First-principles data

## ordered Ga₀.₄Al₀.₆P [I4̄m2, no. 119]
PBEsol+D3(BJ) results
average volume per atom: 20.2 Å³/atom

## ordered Mg₀.₂₅Zn₀.₇₅Se [Pm, no. 6]
r2SCAN results
average volume per atom: 23.6 Å³/atom

## copper germanium telluride [Imm2, no. 44], +2% (010) biaxial strain
r2SCAN+SOC results
average volume per atom: 27.6 Å³/atom

## indium arsenide [P4/nmm, no. 129]
LDA results
average volume per atom: 22.8 Å³/atom
lab value: InAs (F-43m): volume = 27.79 Å³/atom (diffraction)

## ordered Sc₀.₅Al₀.₅N [R3̄m, no. 166], at 10 GPa
PBE0 results
average volume per atom: 9.4 Å³/atom

## hcp Al [P63/mmc], +1.6% uniaxial strain along [0001]
EAM (force field) results
average volume per atom: 17.1 Å³/atom
lab value: unstrained Al (Fm-3m): volume = 16.60 Å³/atom (diffraction)

## Sr4ZnAl [P4/mmm]
PET-OMat-S (machine-learned potential) results
average volume per atom: 38.1 Å³/atom

## InSn [P4/mmm, no. 123]
r2SCAN results
average volume per atom: 26.9 Å³/atom

## HfTi₂C [Cmmm, no. 65]
r2SCAN results
average volume per atom: 15.6 Å³/atom

## LiAgF₂ [P6₃/mmc, no. 194]
HSE06 results
average volume per atom: 11.3 Å³/atom

## AuSnSb [P3m1, no. 156], at 6 GPa
PET-MAD-S 1.6 (machine-learned potential) results
average volume per atom: 23.1 Å³/atom

## In2Al3As3P2 [Imm2], at 4 GPa
r2SCAN results
average volume per atom: 22.8 Å³/atom